First-principles data

Crystal  Symmetry  Case  Theory  Result  lab value
Ta<sub>2</sub>TiC<sub>3</sub>  No. 164  substitutional P impurity at the C site (next to 3 Ta and 3 Ti), on 1 of 12 sublattice sites  PBEsol  a-axis lattice constant 3.152 Å; lattice parameter c 7.676 Å; mean dopant-site bond length (CN = 6) 2.360 Å; relative variation of the volume per atom 3.704 %  -
ZrHf2S6  -  sheet  PBEsol  a-axis lattice constant 3.610 Å; cell parameter along the b axis 9.531 Å; mean NN distance 2.528 Å; out-of-plane distance between the outermost atoms 2.898 Å; mean interatomic distance between zirconium and its 6 nearest neighbouring atoms 2.548 Å  -
Hf4ZrN5  I4/m  -  r2SCAN  a-axis lattice constant 7.157 Å; lattice parameter c 4.529 Å  -
Ta<sub>2</sub>NbAl<sub>9</sub>  No. 12  -  LDA  a-axis lattice constant 13.69 Å; cell parameter along the b axis 5.376 Å; lattice parameter c 5.020 Å  -
akimotoite (magnesium metasilicate)  No. 148  -  LDA  a-axis lattice constant 4.701 Å; lattice parameter c 13.42 Å  a = 4.736, c = 13.55 Å (akimotoite (ilmenite type), 298 K)
VFeSb  F-43m  -  r2SCAN  a-axis lattice constant 5.752 Å; crystallographic density D<sub>x</sub> 7.976 g/cm^3; mean NN distance 2.491 Å; mean interatomic distance between antimony and its 4 nearest neighbouring atoms 2.491 Å  a = 5.826 Å (polycrystal, 300 K, powder XRD)
moissanite-6H (carborundum)  -  -  PBE  a-axis lattice constant 3.095 Å; lattice parameter c 15.19 Å  a = 3.081, c = 15.127 Å (6H hexagonal, 300 K, synchrotron powder XRD)
SnSi<sub>5</sub>C<sub>6</sub>  No. 6  substitutional Al impurity at the Si site (site 1 of 5), on 1 of 10 sublattice sites  PBEsol  a-axis lattice constant 5.512 Å; cell parameter along the b axis 3.157 Å; lattice parameter c 7.810 Å; mean dopant-site bond length (CN = 4) 1.997 Å; relative variation of the volume per atom 1.247 %  -
AuCuSn<sub>8</sub>  No. 21  -  PBEsol  a-axis lattice constant 6.435 Å; cell parameter along the b axis 11.61 Å; lattice parameter c 6.450 Å; crystallographic density D<sub>x</sub> 8.342 g/cm^3; mean NN distance 2.773 Å; minimum distance between any two atoms 2.758 Å  -
orthorhombic BaCl2  Pnma  -  PBE  a-axis lattice constant 7.965 Å; cell parameter along the b axis 4.810 Å; lattice parameter c 9.535 Å  a = 7.878, b = 4.736, c = 9.436 Å (polycrystal, 295 K, X-ray diffraction, on the paper's own axes)
Ti4NbReIr2  R-3m  -  LDA  a-axis lattice constant 4.355 Å; lattice parameter c 21.32 Å  -
ordered Sn<sub>0.5</sub>Si<sub>0.5</sub>O<sub>2</sub>  No. 20  substitutional Al impurity at the Sn site, on 1 of 4 sublattice sites  PBEsol  a-axis lattice constant 7.397 Å; cell parameter along the b axis 7.333 Å; lattice parameter c 7.345 Å; mean dopant-site bond length (CN = 4) 1.749 Å; relative variation of the volume per atom 2.178 %  -
cadmium(II) oxide  No. 136  substitutional Al impurity at the Cd site, on 1 of 16 sublattice sites  r2SCAN  a-axis lattice constant 6.044 Å; lattice parameter c 3.614 Å; mean dopant-site bond length (CN = 4) 1.797 Å; relative variation of the volume per atom -2.797 %  -
NbW<sub>2</sub>MoSe<sub>8</sub>  No. 44  -  PBE+D3(BJ)  a-axis lattice constant 3.317 Å; cell parameter along the b axis 25.25 Å; lattice parameter c 5.746 Å  -
lanthanum yttriate  No. 156  -  PBE  a-axis lattice constant 3.812 Å; lattice parameter c 6.047 Å; crystallographic density D<sub>x</sub> 6.018 g/cm^3; mean NN distance 2.333 Å; mean interatomic distance between lanthanum and its 7 nearest neighbouring atoms 2.499 Å  -
ordered In<sub>0.5</sub>Al<sub>0.5</sub>Sb  No. 160  substitutional Hg impurity at the Al site, on 1 of 7 sublattice sites  PBEsol  a-axis lattice constant 4.479 Å; lattice parameter c 22.10 Å; mean dopant-site bond length (CN = 4) 2.779 Å; relative variation of the volume per atom 0.573 %  -